DFT results

formula  space group  theory  volume [Å³/atom]  experiment
hexagonal ZnWN₂  P6₃/mmc, No. 194  HSE06+D3  9.5  -
monoclinic HfTi₂N₃  C2/m, No. 12  r2SCAN  10.3  -
orthorhombic distrontium silicide  -  r2SCAN  33.4  volume 33.35 Å³/atom (diffraction)
Al31Si  Pm-3m  r2SCAN  15.9  -